With PBEsol, we obtain for the Au2Ti(001) surface [No. 139] (16.9 Å film) a work function of 5.22 eV.
Calculations on the AuCoSi2(010) surface [No. 31] (11.0 Å film) with PBE yield a work function of 4.80 eV.
Calculations on the (10-10) surface of FePd [R-3m] (5.5 Å film) with PBE yield a work function of 4.45 eV.
With PBE, we obtain for an ultrathin sheet of VS2 [No. 164] (2 layers) a work function of 5.51 eV.
Calculations on the FeB-type NiY(010) surface [No. 62] (10.3 Å film) with PBE yield a work function of 3.31 eV.
Calculations on the Ru2SrAs2(100) surface [No. 139] (4.2 Å film) with PBE yield a work function of 4.29 eV.
Calculations on a slab model of the (001) surface of VO2 (about 7 Å thick, with Ti for the outermost V) with PBE yield a work function of 3.85 eV.
With r²SCAN, we obtain for a neutral Sb vacancy (V_Sb) (site 4 of 4) in a sheet of Sb4AsTe4Br (20-atom cell) (remark: doubtful) a work function of 4.97 eV.
Calculations on a neutral Br vacancy (V_Br) in a sheet of CuBr2 (36-atom cell) with r²SCAN (remark: doubtful: the cells may be in different spin or electronic states, so their differences needn't come from the stated change) yield a work function of 6.18 eV.
Experimentally, C (graphene, P63/mmc) has a work function of 4.6 eV (monolayer). With rev-vdW-DF2, we obtain for an ultrathin sheet of C [No. 166] (4 layers) (remark: doubtful) a work function of 4.44 eV.
With PBEsol, we obtain for the (110) surface of YScN2 [P4/mmm] (11.7 Å film) a work function of 3.26 eV.
Calculations on the ZrHfN(100) surface [No. 65] (3.7 Å film) with PBEsol yield a work function of 3.79 eV.
Calculations on the Al2CuRu(110) surface [No. 123] (8.6 Å film) with r²SCAN yield a work function of 4.81 eV.
Calculations on the V4ScN5(101) surface [No. 123] (8.5 Å film) with PBEsol (remark: doubtful: the cells may differ in a second way, such as a distortion that only some of them made, so their differences needn't come from the stated change) yield a work function of 2.98 eV.
With optB88-vdW, we obtain for a slab model of the (100) surface of HfSi (about 14 Å thick, with Sc for the outermost Hf) a work function of 2.65 eV.
Calculations on the NiCoSi4(001) surface [No. 12] (19.2 Å film) with LDA yield a work function of 5.27 eV.
Calculations on the (100) surface of Fe2GaAs [P21] (9.1 Å film) with LDA (remark: doubtful) yield a work function of 4.72 eV.
With r2SCAN+rVV10, we obtain for the Al9Nb2Ti(100) surface [No. 12] (20.4 Å film) a work function of 4.38 eV.
Experiment gives PdSe2 (puckered pentagonal layered, Pbca) a work function of 4.88 eV (film, 20 layers, Kelvin probe force microscopy). With PBE, we obtain for the (010) surface of PdSe2 [Pa-3] (6.3 Å film) a work function of 4.93 eV.
As measured, the (110) surface of AlNi (Pm-3m) has a work function of 4.81 eV (CsCl structure (B2), (110) face, photoemission low-energy cutoff). Calculations on the CsCl-type AlNi(110) surface (4.1 Å film) with revPBE yield a work function of 4.45 eV.
With LDA, we obtain for an ultrathin sheet of TiSSe [No. 156] (2 layers) (remark: doubtful) a work function of 5.70 eV.
Calculations on an ultrathin sheet of 3R-NbS2 [No. 160] (3 layers) with optB88-vdW yield a work function of 6.33 eV.
Calculations on the LiAu3(111) surface [No. 221] (4.6 Å film) with PBEsol yield a work function of 4.90 eV.
With LDA, we obtain for an ultrathin sheet of YCI [No. 12] (1 layer) a work function of 4.65 eV.
With PBEsol, we obtain for a slab model of the (110) surface of GaPt (about 10 Å thick, with Al for the outermost Ga) a work function of 4.61 eV.
Calculations on the AlMoB MAB phase(001) surface [No. 63] (6.2 Å film) with LDA yield a work function of 4.65 eV.
Measurements on NiSi2 (Fm-3m) find a work function of 5.03 eV. Calculations on the NiSi2(111) surface [No. 225] (12.4 Å film) with r²SCAN yield a work function of 4.62 eV.
With r²SCAN, we obtain for an ultrathin sheet of TiOCl [No. 59] (1 layer) (remark: doubtful) a work function of 5.09 eV.
With PBE, we obtain for the NiAs-type SnAu(10-10) surface (11.5 Å film) a work function of 4.28 eV.
With PBE, we obtain for the CdCo2Si(110) surface [No. 123] (5.9 Å film) a work function of 4.45 eV.
As measured, the (001) surface of Mo (Im-3m) has a work function of 4.53 eV (bcc, single crystal, (001) face). Calculations on the bcc Mo(001) surface (9.5 Å film) with rSCAN yield a work function of 3.88 eV.
With rVV10, we obtain for a slab model of the (001) surface of VSi2 (about 10 Å thick, with Hf for the outermost V) a work function of 3.53 eV.